{"compound": "La2ZnTi3O10", "space_group": "I-4m2", "method": "r2SCAN", "remark": "without LO-TO splitting", "highest zone-center phonon frequency [cm-1]": 837}
{"compound": "SrIrTeO6", "space_group": "P312", "method": "r2SCAN", "remark": "without LO-TO splitting", "highest zone-center phonon frequency [cm-1]": 676}
{"compound": "Gd4Zr3O12", "space_group": "P1", "method": "r2SCAN", "remark": "without LO-TO splitting", "highest zone-center phonon frequency [cm-1]": 701}
{"compound": "ordered CuGeAs0.5P1.5", "space_group": "C2", "method": "r2SCAN", "remark": "without LO-TO splitting", "highest zone-center phonon frequency [cm-1]": 358}
{"compound": "K2SeO4 (potassium selenate)", "space_group": "Pnma", "method": "r2SCAN", "remark": "has imaginary modes; without LO-TO splitting", "highest zone-center phonon frequency [cm-1]": 904}
{"compound": "CaMg2Al2N4", "space_group": "Cm", "method": "r2SCAN", "remark": "without LO-TO splitting", "highest zone-center phonon frequency [cm-1]": 795}
{"compound": "LaGaO3", "space_group": "I4/mcm", "method": "r2SCAN", "remark": "has imaginary modes; without LO-TO splitting", "highest zone-center phonon frequency [cm-1]": 731}
{"compound": "Cs2MoS4", "space_group": "Pnma", "method": "r2SCAN+rVV10", "remark": "without LO-TO splitting", "highest zone-center phonon frequency [cm-1]": 509}
{"compound": "Ho3PON4", "space_group": "I4/mcm", "method": "r2SCAN", "remark": "has imaginary modes; without LO-TO splitting", "highest zone-center phonon frequency [cm-1]": 965}
{"compound": "YNi4As2", "space_group": "P4_2/mnm", "method": "r2SCAN", "remark": "without LO-TO splitting", "highest zone-center phonon frequency [cm-1]": 275}
{"compound": "PdAs2O6", "space_group": "Pmna", "method": "r2SCAN", "remark": "without LO-TO splitting", "highest zone-center phonon frequency [cm-1]": 900}
{"compound": "rock-salt manganese(II) oxide", "method": "r2SCAN+U", "remark": "without LO-TO splitting", "highest zone-center phonon frequency [cm-1]": 256, "measured": "highest zone-centre phonon 267 cm⁻¹ (295 K, infrared reflectivity)"}
{"compound": "Sr3BiO3Cl3", "space_group": "Pnma", "method": "r2SCAN", "remark": "without LO-TO splitting", "highest zone-center phonon frequency [cm-1]": 621}
{"compound": "corundum-type indium sulfide", "method": "r2SCAN", "remark": "without LO-TO splitting", "highest zone-center phonon frequency [cm-1]": 341, "measured": "In2S3 (tetragonal defect spinel, I41/amd): highest zone-centre phonon 367 cm⁻¹ (Raman scattering)"}
{"compound": "tuite (tricalcium phosphate)", "method": "r2SCAN", "remark": "has imaginary modes; without LO-TO splitting", "highest zone-center phonon frequency [cm-1]": 1096, "measured": "highest zone-centre phonon 1095 cm⁻¹ (powder, Raman)"}
{"compound": "Y3BiS6", "space_group": "R-3", "method": "r2SCAN+rVV10", "remark": "without LO-TO splitting", "highest zone-center phonon frequency [cm-1]": 339}
{"compound": "CaZrF6 (calcium hexafluorozirconate)", "space_group": "Cmme", "method": "r2SCAN", "remark": "has imaginary modes; without LO-TO splitting", "highest zone-center phonon frequency [cm-1]": 594, "measured": "CaZrF6 (Fm-3m): highest zone-centre phonon 637 cm⁻¹ (powder, 295 K, micro-Raman)"}
{"compound": "AuScTe2", "space_group": "P-42_1m", "method": "r2SCAN+rVV10", "remark": "without LO-TO splitting", "highest zone-center phonon frequency [cm-1]": 217}
{"compound": "CuAuF5", "space_group": "C2/c", "method": "r2SCAN+rVV10", "remark": "without LO-TO splitting", "highest zone-center phonon frequency [cm-1]": 593}
{"compound": "SrCo(AsO4)(OH)", "space_group": "P2_12_12_1", "method": "r2SCAN+U", "remark": "without LO-TO splitting", "highest zone-center phonon frequency [cm-1]": 3519}
{"compound": "Ba6HfO8", "space_group": "Fm-3m", "method": "r2SCAN", "remark": "without LO-TO splitting", "highest zone-center phonon frequency [cm-1]": 555}
{"compound": "La2MgFeO6", "space_group": "C2/m", "method": "r2SCAN+U", "remark": "without LO-TO splitting", "highest zone-center phonon frequency [cm-1]": 681}
{"compound": "K2SeBr6", "space_group": "P4/mnc", "method": "r2SCAN+rVV10", "remark": "has imaginary modes; without LO-TO splitting", "highest zone-center phonon frequency [cm-1]": 219}
{"compound": "epsilon1-copper germanide", "method": "r2SCAN", "remark": "without LO-TO splitting", "highest zone-center phonon frequency [cm-1]": 243}
{"compound": "PuS2 (plutonium disulfide)", "space_group": "P4/nmm", "method": "r2SCAN", "remark": "has imaginary modes; without LO-TO splitting", "highest zone-center phonon frequency [cm-1]": 290}
{"compound": "Ba3SiS5", "space_group": "I4/mcm", "method": "r2SCAN+rVV10", "remark": "without LO-TO splitting", "highest zone-center phonon frequency [cm-1]": 546}
{"compound": "YMnFeO5", "space_group": "Pbam", "method": "r2SCAN+U", "remark": "without LO-TO splitting", "highest zone-center phonon frequency [cm-1]": 782}
{"compound": "MgFeAlO4", "space_group": "P4_122", "method": "r2SCAN+U", "remark": "without LO-TO splitting", "highest zone-center phonon frequency [cm-1]": 718}
{"compound": "PtTe", "space_group": "R-3m", "method": "r2SCAN+rVV10", "remark": "without LO-TO splitting", "highest zone-center phonon frequency [cm-1]": 174, "measured": "PtTe (R-3m): highest zone-centre phonon 185.1 cm⁻¹ (film, Raman)"}
{"compound": "BiGaSnO5", "space_group": "C2/c", "method": "r2SCAN", "remark": "has imaginary modes; without LO-TO splitting", "highest zone-center phonon frequency [cm-1]": 774}
{"compound": "MnSe2O5", "space_group": "Pbcn", "method": "r2SCAN+U", "remark": "without LO-TO splitting", "highest zone-center phonon frequency [cm-1]": 894}
{"compound": "In2CrTeO8", "space_group": "Cmmm", "method": "r2SCAN", "remark": "without LO-TO splitting", "highest zone-center phonon frequency [cm-1]": 777}